| Compound | Symmetry | Case | Functional | Remark | Result | measured |
|---|---|---|---|---|---|---|
| NiAs-type nickel bismuthide (10-10) | - | 10.7-Å-thick slab | PET-OMat-S (machine-learned potential) | - | E_surf 0.77 J/m2 | - |
| Sn3Ge5S4Se4 | #6 | 2D form, 2 ML | DFT (LDA) | doubtful | CBM depth below vacuum 4.57 eV | - |
| Hf3CN2 | #164 | - | DFT-PBE | - | density of states N(E) averaged over approximately EF ± 0.2 eV 0.268 states/eV per atom; Voigt–Reuss–Hill shear modulus 175.2 GPa; Young's modulus (Voigt–Reuss–Hill average) 426.8 GPa; elastic modulus C11 480.6 GPa; elastic modulus C12 131.3 GPa; elastic modulus C13 148.0 GPa | - |
| antimony(III) bromide | #12 | - | DFT-PBE | doubtful: it includes the strain energy of another functional's geometry | E_form -0.72 eV per atom | SbBr3 (orthorhombic): formation enthalpy -259.4 kJ/mol (298 K) |
| monteponite (cadmium monoxide) | - | (001) facet, 9.4-Å-thick slab | DFT-PBE | doubtful | WF 4.89 eV | - |
| ScInAlN3 | #156 | - | PET-MAD-S 1.6 (machine-learned potential) | - | V/N 10.7 Å3/atom | - |
| CsCl-type LaHg | Pm-3m | Na substituting for La, 1 in 16 | DFT-PBE | doubtful | density of states N(E) averaged over approximately EF ± 0.4 eV 1.085 states/eV per atom | - |
| ordered W0.5Mo0.5O3 | #99 | Ta_Mo, sublattice concentration 1/4 | PW91 | doubtful: it includes the strain energy of another functional's geometry | substitution energy -1.30 eV | - |
| alpha-cesium hydrogen fluoride | - | - | DFT-PBE | - | unit-cell parameter a 6.265 angstrom; c 7.917 angstrom | a = 6.14, c = 7.84 Å (α, 313 K) |
| In5AlSb6 | #25 | neutral V_In (site 3 of 3), supercell size: 24 atoms, reference: pure elements | DFT-r2SCAN | doubtful | E_form 2.71 eV | - |
| ferroelectric LiTaO3 | R3c | - | DFT-PBE | - | V/N 10.8 Å3/atom | volume 10.56 Å³/atom (diffraction) |
| Ga2AlP3 | #156 | neutral V_Al (site 1 of 2), calculated in a cell of 36 atoms | PBE+D4 | doubtful: the moment doesn't fit the electron count, so bands are partly filled on this k-mesh | total spin moment per cell 1.375 μ_B; largest local magnetic moment (spin contribution) 0.342 μ_B | - |
| ZrSn2S6 | - | P_S (next to 1 Sn and 2 Zr) in a sheet, doped with 8.33% phosphorus | DFT-PBEsol | doubtful | total spin moment per cell 0.333 μ_B; largest local magnetic moment (spin contribution) 0.055 μ_B | - |
| Mo3VS7Se | P3m1 | Cr substituting for Mo (site 3 of 3), 16.7% Cr | DFT (LDA) | - | density of states N(E) averaged over approximately EF ± 0.4 eV 0.269 states/eV per atom; total spin moment per cell 0.018 μ_B; largest local magnetic moment (spin contribution) 0.008 μ_B | - |
| LiSbSe2 | - | S_Se (6-fold site) in a sheet, sublattice concentration 1/16 | PBE+D3(BJ) | - | CBM depth below vacuum 4.39 eV | - |
| Ru2GeSi | P21 | (001) surface, 4.8 Å film | DFT-PBE | - | WF 4.64 eV | - |